First-principles data

Task: estimate the MACE-MPA-0 (machine-learned potential) result for PdNi5Co2 (Pm).
Answer: heat of formation 0.0 eV atom⁻¹

Task: estimate the DFT-PBEsol result for Li substituting for Ag (next to 8 Ag and 4 Au) in Ag3Au2 (I4/mmm) (on 1 of 15 sublattice sites).
Answer: energy of substitution -0.8 eV

Task: estimate the DFT (LDA) result for the (100) surface of Pu2Pd2In (P4/mbm) (7.4 Å film) (remark: not the ground state).
Answer: magnetization M 2.2 Bohr magnetons per atom

Task: estimate the DFT-r2SCAN result for Ag5Au (110) (P4/mmm) (8.2 Å thick).
Answer: average nearest-neighbour interatomic distance 2.859 Å, film thickness measured between the outermost atomic centers 6.106 Å and minimum interatomic distance 2.845 Å

Task: estimate the TM result for a neutral O interstitial in Pt5S5Se4Te (P3m1) (45-atom cell, from the pure elements) (remark: doubtful: it includes the strain energy of another functional's geometry).
Answer: formation energy -1.0 eV

Task: estimate the DFT-HSE06 result for neutral antisite Te on the Ge sublattice (site 5 of 6) in SnGe6STe6 (Cm) (42 atoms per supercell).
Answer: calculated E_LUMO − E_HOMO 0.000 eV

Experiment gives Pd3Sn (Pm-3m) a = 3.975 Å.
Task: estimate the DFT-r2SCAN result for L12 Pd3Sn (Pm-3m).
Answer: a-axis lattice constant 4.002 Å

Q: What does PET-MAD-S 1.6 (machine-learned potential) give for V3SiGe5 (C2)?
A: The Hill shear modulus is 115.8 GPa, the isotropic Young's modulus in the Voigt–Reuss–Hill (VRH) scheme is 274.3 GPa, the maximum zone-centre vibrational frequency of the computational cell is 356.4 cm^-1, the energy relative to the composition-weighted average of VSi2 and VGe2 in their P6222 forms is 15.98 meV/atom, the Hill-averaged Poisson ratio is 0.185 and the longitudinal sound speed in the polycrystalline material is 6.455 km/s.